First-principles data

Within SevenNet-l3i5 (machine-learned potential), Ti3SiO4 (space group Imm2) is found to have a volume per atom of 10.6 A^3/atom. Within PBE, Sc3InN4 (space group P21/m) (-1.5% [100] uniaxial strain) is found to have a volume per atom of 11.8 A^3/atom. Within PET-MAD-S 1.6 (machine-learned potential), orthorhombic NiGe (space group Pnma) is found to have a volume per atom of 13.3 A^3/atom. Experimentally, it has a volume of 13.40 Å³/atom (diffraction). Within PBEsol, InGaSb2 (space group P3m1) ((0001) in-plane biaxial strain of +1%) is found to have a volume per atom of 31.8 A^3/atom. Sr3MgNi14 (space group R3m) was studied in PBE, where its volume per atom equals 14.6 A^3/atom. Within PBEsol, KLaTiNbO6 (space group F-43m) (+0.8% [111] uniaxial strain) is found to have a volume per atom of 12.3 A^3/atom. Ca4CI4 (space group I4/mmm) was studied in PET-MAD-S 1.6 (machine-learned potential), where its volume per atom equals 29.5 A^3/atom. Within PW91, InGaN2 (space group P3m1) is found to have a volume per atom of 13.8 A^3/atom. CdHg3Zn2O6 (space group P3m1) (pressure: 3 GPa) was studied in PBEsol, where its volume per atom equals 14.6 A^3/atom. ZrTiSi2 (space group Pmmn) (pressure: 4 GPa) was studied in PET-OMat-S (machine-learned potential), where its volume per atom equals 16.2 A^3/atom. Within PBE+D3(BJ), Sb2STe2 (space group P3m1) is found to have a volume per atom of 28.5 A^3/atom. Within MACE-MPA-0 (machine-learned potential), HfPbSi2O8 (space group I-4m2) is found to have a volume per atom of 11.6 A^3/atom. ZrNbMoN3 (space group P21/m) (+2% [001] uniaxial strain) was studied in MACE-MPA-0 (machine-learned potential) (remark: doubtful: it relaxed to a cell whose proportions differ from the given one's by over 8%), where its volume per atom equals 11.3 A^3/atom. InGa3N4 (space group P3m1) (-2% [0001] uniaxial strain) was studied in PBE+D4, where its volume per atom equals 12.3 A^3/atom. MgCd3O4 (space group Pmm2) (pressure: 10 GPa) was studied in PBEsol, where its volume per atom equals 11.6 A^3/atom. Within PBE, Mg2ZrHfO6 (space group P4/mmm) is found to have a volume per atom of 13.7 A^3/atom. Within LAK, CdHgS2 (space group P4/mmm) is found to have a volume per atom of 22.1 A^3/atom. Within rev-vdW-DF2, TiPt4Te6Se4 (space group P3m1) is found to have a volume per atom of 23.7 A^3/atom. Cd5S3SeTe (space group Imm2) was studied in Stillinger-Weber (force field), where its volume per atom equals 27.1 A^3/atom. Within PET-MAD-S 1.6+D3(BJ) (machine-learned potential), Zn4SSe3 (space group Pm) is found to have a volume per atom of 21.6 A^3/atom. Within PET-MAD-S 1.6 (machine-learned potential), CaIn2P2 (space group P63/mmc) is found to have a volume per atom of 24.9 A^3/atom. Measurements on it find a volume of 24.39 Å³/atom (90 K, diffraction). Co8Ge5Si3 (space group R3) was studied in SevenNet-0 (machine-learned potential), where its volume per atom equals 11.8 A^3/atom. Hf2TiSnS8 (space group Cm) (+1.5% biaxial strain in the (100) plane) was studied in MACE-MPA-0+D3(BJ) (machine-learned potential), where its volume per atom equals 21.4 A^3/atom. Within EAM (force field), Ta2W2Mo (space group I4mm) (+3% biaxial strain in the (001) plane) is found to have a volume per atom of 17.1 A^3/atom. 6H-carborundum (-0.5% [11-20] uniaxial strain) was studied in WC, where its volume per atom equals 10.5 A^3/atom. In experiments on unstrained SiC (6-layer polytype, P63mc), the volume is 10.36 Å³/atom (diffraction). FeTaS4 (space group Cmmm) was studied in SevenNet-l3i5 (machine-learned potential), where its volume per atom equals 17.6 A^3/atom. KNaCl2 (space group P-3m1) ((0001) in-plane biaxial strain of -0.75%) was studied in PET-OMat-S (machine-learned potential), where its volume per atom equals 27.2 A^3/atom. Ni3Au2Cd3 (space group Pmmm) was studied in PET-OMAD-S (machine-learned potential), where its volume per atom equals 15.1 A^3/atom. rutile TiO2 (space group P42/mnm) (+1% biaxial strain in the (001) plane) was studied in PBEsol, where its volume per atom equals 10.5 A^3/atom. Experimentally, unstrained TiO2 (P42/mnm) has a volume of 10.40 Å³/atom (diffraction). La2Au2SnAs (space group P-6m2) ((0001) in-plane biaxial strain of -2%) was studied in CHGNet 0.3.0 (machine-learned potential), where its volume per atom equals 25.3 A^3/atom. 4H diamond (carbon) (space group P63/mmc) was studied in SCC-DFTB (tight binding), where its volume per atom equals 5.6 A^3/atom. Experiment gives C (Fd-3m) a volume of 5.67 Å³/atom (313 K, diffraction). Within PBE, Ge3HfO8 (space group Immm) (+0.75% [010] uniaxial strain) is found to have a volume per atom of 10.7 A^3/atom.